Calculated properties

r2SCAN+U+rVV10 predicts that MnSeO4 [R-3] has a volume per atom of 13.2 A^3/atom. Measurements on MnSeO4 (Pnma) find a volume of 13.39 Å³/atom (diffraction).
DD-r2SCANH with spin-orbit coupling predicts that ordered Hg₀.₅Cd₀.₂₅Zn₀.₂₅S [P2] has a DD-r²SCANH Eg(min. direct) − Eg(fundamental) of 0.00 eV.
r2SCAN meta-GGA predicts that Si4SeS7 [C2] has a formation energy per atom of -0.69 eV per atom.
r2SCAN+U+rVV10 predicts that Cu1 O3 Si1 [P1̄] has a B0 of 89 GPa.